First-principles data

## rhombohedral SnZnSe2 in R3m, two-dimensional structure, 1 ML
DFT (PBE) results
remark: doubtful
electron affinity: 3.96 eV

## monoclinic SnGeS2Se2 in Pm, two-dimensional structure, 3-layer
r2SCAN+rVV10 results
remark: doubtful
electron affinity: 5.50 eV

## AlAs, film, in (110) orientation,, ~12 Å thick, outermost As replaced by N
rSCAN results
electron affinity: 4.56 eV

## orthorhombic BP in Fmm2, two-dimensional structure, 1 ML
DFT (LDA) results
electron affinity: 4.46 eV

## (100)-oriented orthorhombic InAl2Sb3 surface in Imm2, film 4.4 angstroms in thickness
PBEsol+D3(BJ) results
electron affinity: 3.50 eV

## 3R-WS2 in R3m, sheet, 3 layers
HSE06@PBE results
remark: doubtful
electron affinity: 3.72 eV

## monoclinic SnPtSSe3 in Pm, two-dimensional structure, 2-layer
DFT (PBE) results
remark: doubtful
electron affinity: 4.59 eV

## (10-10)-oriented w-BN surface in P63mc, film 8.8 angstroms in thickness
DFT (r2SCAN) results
electron affinity: 2.27 eV
expt.: BN (cubic, F-43m): electron affinity = -0.3 eV

## (110)-oriented beta-HgS surface in F-43m, film 16.7 angstroms in thickness
DFT (PBEsol) results
electron affinity: 5.26 eV

## TiO2-II in Pbcn, (100) surface, 6.9 Å film
DFT (LDA) results
electron affinity: 5.45 eV
expt.: TiO2 (rutile, P42/mnm): electron affinity = 3.9 eV (approximate)

## CdSiP2, film, in (11-20) orientation,, ≈8-Å-thick layer, indices in the ordered crystal's lattice basis
AM05 results
electron affinity: 4.54 eV

## LaOI in P4/nmm, sheet, 1 layer
optB86b-vdW results
electron affinity: 3.28 eV

## MoSTe, sheet
DFT (PBE) results
remark: doubtful
electron affinity: 3.37 eV

## Sb4Se3S3, two-dimensional structure
HSE06@PBE results
electron affinity: 4.10 eV

## (001)-oriented rock-salt AlN surface, film 10.1 angstroms in thickness
DFT (LDA) results
electron affinity: 1.37 eV
expt.: AlN (P63mc): electron affinity = 1.9 eV

## Cs2SnI6 in Fm-3m, (111) surface, 13.3 Å film
PBEsol+D3(BJ) results
electron affinity: 5.38 eV

## FeS2, film, in (001) orientation,, ~8 Å thick, outermost S replaced by Te
DFT (PBEsol) results
electron affinity: 4.36 eV

## (11-20)-oriented rhombohedral CaCN2 surface in R-3m, film 7.4 angstroms in thickness
HSE06@PBE results
electron affinity: 1.40 eV

## (100)-oriented α-MgH2 surface, film 9.0 angstroms in thickness
DFT (PBE) results
electron affinity: 2.66 eV

## (11-20)-oriented trigonal Si3Ge2Sn surface in P3m1, H-terminated 4.0 Å slab
DFT (LDA) results
electron affinity: 2.82 eV

## (10-10)-oriented hexagonal CsMgCl3 surface in P63/mmc, film 6.2 angstroms in thickness
DFT (PBEsol) results
electron affinity: 1.09 eV

## In5GaTe6, sheet
HSE06@PBE results
electron affinity: 3.55 eV

## Si4H, sheet
HSE06@PBE results
electron affinity: 3.50 eV

## LiH in Fm-3m, (110) surface, 4.2 Å film
PBE+D4 results
electron affinity: 1.22 eV

## (100)-oriented orthorhombic Cs2S3 surface in Cmc21, film 7.6 angstroms in thickness
DFT (r2SCAN) results
electron affinity: 2.22 eV

## Ge2STe in Cm, (010) surface, 4.0 Å film
DFT (PBEsol) results
electron affinity: 4.01 eV

## (0001)-oriented alpha-Ga2O3 surface, film 9.1 angstroms in thickness
PW91 results
electron affinity: 4.30 eV
expt.: Ga2O3 (β): electron affinity = 4 eV (bulk)

## (001)-oriented tetragonal Ba2TiO4 surface in I4/mmm, film 20.2 angstroms in thickness
hybrid DFT (HSE06) results
electron affinity: 0.98 eV

## orthorhombic WMoO6 in Pmn21, two-dimensional structure, 2-layer
DFT (LDA) results
electron affinity: 7.50 eV

## InGaSb2 in Pmn21, (100) surface, 8.8 Å film
DFT (LDA) results
electron affinity: 4.06 eV

## (110)-oriented rock-salt SnSe surface in Fm-3m, film 12.6 angstroms in thickness
hybrid DFT (HSE06) results
electron affinity: 3.74 eV
expt.: SnSe (orthorhombic (GeS-type, Pnma)): electron affinity = 4.03 eV ((100) face, photoemission plus optical absorption)

## (010)-oriented orthorhombic SnGeN2 surface in Ima2, film 3.9 angstroms in thickness
DFT (PBE) results
electron affinity: 3.93 eV